DFT results

Crystal, Space group, Case, Method, Remark, Result, experiment
monoclinic Cu2Mn3O8, No. 12, -, DFT (r2SCAN), -, heat of formation -1.6 eV/atom, -
CoO(OH), Pmn21, -, DFT (r2SCAN), -, ρ 5.62 g/cc; signed distance to the hull of all other phases (positive above) 15 meV atom⁻¹; cohesive energy 4.42 eV/atom, CoO(OH) (R-3m): density 4.6 g/cm³
hexagonal CsHgF3, No. 194, spin-unpolarized, DFT (r2SCAN), -, bulk elastic modulus 33 GPa, -
cubic Ba2HgH6, No. 225, -, DFT (r2SCAN), -, ρ 5.82 g/cc; cohesive energy 2.33 eV/atom, -
Re4As6S3, R3m, -, DFT (r2SCAN), -, ρ 8.75 g/cc; signed distance to the hull of all other phases (positive above) -28 meV atom⁻¹; cohesive energy 4.68 eV/atom, -
hexagonal barium metaniobate, No. 176, -, hybrid DFT (HSE06), -, calculated smallest direct gap 5.60 eV, "BaNb2O6 (C2221): band gap 3.84 eV (powder, diffuse reflectance)"
orthorhombic Rb4BaAs2, No. 62, -, "a learned potential, which relaxed it where DFT didn't", -, volume of the structure optimised with an ML potential alone 37.93 Å³ per atom; MLFF formation energy at the MLFF-optimized geometry -0.565 eV/atom; MLIP E_hull (MLIP-relaxed structure) 31 meV atom⁻¹, -
orthorhombic U7Si2As, No. 41, -, DFT (r2SCAN), -, heat of formation -0.3 eV/atom, -
tetragonal NaCa2GdTe4, No. 139, -, r²SCAN+rVV10, -, ρ 5.08 g/cc; signed distance to the hull of all other phases (positive above) 18 meV atom⁻¹; cohesive energy 4.20 eV/atom, -
HfRhPb, F-43m, -, DFT (r2SCAN), -, heat of formation -0.5 eV/atom, -
rhombohedral Ni3GaAl, No. 166, -, DFT (r2SCAN), -, modulus of rigidity 47 GPa; Young's modulus (Y) 130 GPa, -
rhombohedral SbCN3, No. 167, -, DFT (r2SCAN), -, atomic volume 10 Å³ per atom, -
KNbN2, I-42d, -, DFT (PBE), -, atomic volume 19 Å³ per atom, -
TmAu3, Pmmn, -, DFT (PBE), -, atomic volume 20 Å³ per atom, volume 18.83 Å³/atom (diffraction)
CoTl8O, C2/m, -, DFT (r2SCAN), -, ρ 10.99 g/cc; signed distance to the hull of all other phases (positive above) 77 meV atom⁻¹; cohesive energy 2.59 eV/atom; density of states at the Fermi energy 0.41 per eV per atom, -
cubic TlPtF3, No. 221, -, DFT (r2SCAN), -, total magnetic moment per atom 0.0 Bohr magnetons per atom, -
beta-tridymite-type beryllium fluoride, -, -, DFT (PBE), -, ρ 1.67 g/cc; signed distance to the hull of all other phases (positive above) 8 meV atom⁻¹; cohesive energy 5.26 eV/atom, "BeF2 (amorphous, vitreous): density 2 g/cm³; BeF2 (phase not stated): cohesive energy 5.13 eV per atom (heats of formation)"
monoclinic Ba9Sr40Zn26, No. 10, -, DFT (PBEsol), -, total magnetic moment per atom 0.0 Bohr magnetons per atom, -
1T-zirconium diselenide, No. 164, -, r²SCAN+rVV10, -, ρ 5.38 g/cc; cohesive energy 5.36 eV/atom, "density 5.47 g/cm³, cohesive energy 5.09 eV per atom (heats of formation)"
orthorhombic Na5Al4F17, No. 71, -, DFT (r2SCAN), -, total magnetic moment per atom 0.0 Bohr magnetons per atom, -
monoclinic Tb3ScS6, No. 12, -, hybrid DFT (HSE06), 4f levels left out, calculated band gap 1.5 eV, -
Cs3SrCa2Bi3, Pmmn, -, DFT (PBE), -, atomic volume 48 Å³ per atom, -
hexagonal GdWB, No. 189, -, DFT (r2SCAN), -, ρ 11.77 g/cc; cohesive energy 5.74 eV/atom; density of states at the Fermi energy 0.58 per eV per atom, -
rutile manganese dioxide, -, -, hybrid DFT (HSE06), -, calculated smallest direct gap 2.21 eV; ρ 5.30 g/cc, "band gap 0.25 eV (pyrolusite), density 5.026 g/cm³ (pyrolusite, specific gravity)"
triclinic RhGe3BP4, No. 1, -, hybrid DFT (HSE06), -, calculated band gap 1.8 eV, -
tetragonal GdCu2I5, No. 87, -, r²SCAN+rVV10, -, atomic volume 34 Å³ per atom, -
alpha-NaMnO2, C2/m, -, PBE+U, -, atomic volume 11 Å³ per atom, volume 10.70 Å³/atom (diffraction)
monoclinic (C4H8O2)(Br2), No. 12, -, r²SCAN+D4, -, heat of formation -0.3 eV/atom, -
rhombohedral K5PdSb2, No. 166, -, DFT (r2SCAN), -, atomic volume 36 Å³ per atom, -
orthorhombic ThRu2B2, No. 70, -, DFT (PBEsol), -, atomic volume 15 Å³ per atom, -
MnGe, P4/mmm, -, DFT (r2SCAN), -, total magnetic moment per atom 0.0 Bohr magnetons per atom, "MnGe (cubic B20 (FeSi type), P213): saturation moment per atom 1 μB (ceramic, high-field magnetisation)"
rhombohedral UIrO6, No. 148, -, DFT (r2SCAN), -, atomic volume 14 Å³ per atom, -